Simulation summary

| formula | symmetry | case | method | mean atomic volume [Å³/atom] | experiment |
|---|---|---|---|---|---|
| NiMg<sub>3</sub>Li<sub>2</sub> | P-3m1 | - | r²SCAN | 16.9 | - |
| CuK<sub>2</sub>SbSe<sub>4</sub> | I-4 | - | HSE06 | 30.6 | - |
| Au<sub>3</sub>Pt<sub>13</sub>Ti<sub>4</sub> | P-3m1 | - | r²SCAN | 15.4 | - |
| Ru<sub>2</sub>BaSi<sub>2</sub> | Fddd | - | r²SCAN | 20.3 | - |
| V<sub>7</sub>FeAg<sub>7</sub>SrF<sub>48</sub> | C2/m | - | r²SCANh | 13.3 | - |
| monoclinic tantalum(IV) telluride | C2/m | - | r²SCAN+D4 | 27.1 | volume = 26.32 Å³/atom (diffraction) |
| trigonal PbCu2SiS4 | P3121, no. 152 | - | HSE06 | 20.4 | - |
| Ba10V6O25 | P-6 | - | r²SCAN | 18.3 | - |
| orthorhombic germanium(II) sulfide | Pnma | - | r²SCAN+D4 | 21.0 | volume = 20.48 Å³/atom (diffraction) |
| Bi<sub>5</sub>Se<sub>8</sub> | F-43m | - | r²SCAN+rVV10 | 33.0 | - |
| TcSi<sub>22</sub>O<sub>48</sub>P | C2 | - | r²SCAN | 12.6 | - |
| Ba3VO5 | I4/mcm | - | r²SCAN+U | 17.4 | - |
| HfCaN<sub>2</sub> | P4/nmm | - | r²SCAN | 15.7 | - |
| NiSr<sub>2</sub>F<sub>6</sub> | P-3 | - | r²SCAN+U+rVV10 | 12.7 | - |
| VScO<sub>3</sub> | R-3 | - | r²SCAN | 10.9 | - |
| Ta9W18C18N9H | Amm2 | no spin | r²SCAN | 10.4 | - |